Simulation summary

At the GGA-PBEsol level, WMoRuPt (Pmmm) shows a Poisson's ratio (Voigt–Reuss–Hill average) of 0.267, a polycrystalline longitudinal sound velocity of 5.854 km s⁻¹, a transverse acoustic velocity v_T in polycrystalline form of 3.302 km s⁻¹ and a Θ_D (elastic) of 446.9 K.
According to r²SCAN+rVV10, PdNiSn4 intermetallic (#123) (at 6 GPa) has an average volume per atom of 20 Å³/atom.
According to WC, B2 MgAu (#221) has an average volume per atom of 18 Å³/atom. When it is measured, the volume is 17.48 Å³/atom (diffraction).
According to r²SCAN+D3(BJ), the indium gallium aluminum arsenide In2GaAlAs4 (#25) has a theoretical band gap of 0.7 eV.
According to HSE, the molybdenum tungsten nitride MoW3N2 (#25) has an E_f of -0.2 eV/atom.
According to MACE-MPA-0 (machine-learned potential), Ta2Nb3TiC6 (P3m1) (remark: without LO-TO splitting) has a highest-frequency Γ mode without LO–TO splitting of 687 cm-1.
At the GFN1-xTB (tight binding) level, Pd7Pb intermetallic (#139) shows an average volume per atom of 16 Å³/atom.
According to r²SCAN, Sr2AsBr (R-3m) (+2.4% biaxial strain in the (0001) plane) (remark: without LO-TO splitting) has a highest-frequency Γ mode without LO–TO splitting of 149 cm-1.
According to MACE-MPA-0+D3(BJ) (machine-learned potential), CoAsO4 (C2/m) (remark: without LO-TO splitting) has a highest-frequency Γ mode without LO–TO splitting of 604 cm-1.
According to SevenNet-l3i5 (machine-learned potential), Y2InC (R-3m) has a bulk modulus B_0 of 77 GPa.
According to SCAN, Li2SiF6 (#162) has an E_f of -3.4 eV/atom. When Li2SiF6 (P321) is measured, the formation enthalpy is -3.317 eV/atom (298.15 K).
At the mBJ level, BaB2HfO6 (#148) (remark: doubtful) shows a hole effective mass (harmonic mean over directions) of 3.550 m_e.
According to r²SCAN+rVV10, ZrHf3Se5Te3 (#156) (on the lattice of Hf3TiSe5Te3) has a DOS near E_F (about ±0.4 eV) of 0.206 states/eV per atom.
According to GGA-PBEsol, ScAsS3 (#161) has an average volume per atom of 22 Å³/atom.
According to HSE, LaBa2O3F (#129) has a theoretical minimum direct band gap of 3.923 eV.
At the OFR2 level, Na2LaBiTe2S2 (P2/m) (remark: doubtful) shows an electron effective mass m* of 0.25 m_e.
At the r²SCAN+rVV10 level, the lanthanum cobalt antimonide LaCo2Sb2 (#69) shows a magnetization M of 0.4 Bohr magnetons per atom.
According to r²SCAN, the hafnium zirconium titanium oxide Hf2ZrTiO8 (#35) (+1.2% biaxial strain in the (001) plane) has a lowest zone-center optical phonon frequency (negative if imaginary) of 66.95 cm-1, a ⟨ε_∞⟩ of 5.005 and a n_avg (long-wavelength limit, mean over directions) of 2.237.
According to PET-OMat-S (machine-learned potential), NbPd5Zn (P4/mmm) has an E_f of -0.4 eV/atom.
According to HSE, the potassium strontium antimonide KSrSb (#129) has an E_f of -0.9 eV/atom.
According to r²SCAN+SOC, Ag3AuSe2 (R32) (+1% uniaxial strain along [11-20]) has an E(ε) − E(0) of 0.160 meV atom⁻¹ and a stress along the uniaxial loading direction (positive for tension) of 0.233 GPa.
According to MACE-MPA-0 (machine-learned potential), the sodium lithium molybdenum fluoride NaLi2MoF6 (#148) (+3% uniaxial strain along [0001], other dimensions held) has a lowest zone-center optical phonon frequency (negative if imaginary) of 104.5 cm-1.
At the r²SCAN level, alpha-B (#166) (at 5 GPa) (remark: without LO-TO splitting) shows a highest-frequency Γ mode without LO–TO splitting of 1221 cm-1.
According to PET-OMAD-S (machine-learned potential), GaSr2PO6 (#225) has a lowest zone-center optical phonon frequency (negative if imaginary) of 115.8 cm-1, an isotropic average of the lattice thermal conductivity tensor at 300 K of 7.837 W/m-K and an average lattice thermal conductivity of the isotopically pure crystal at 300 K of 7.875 W/m-K.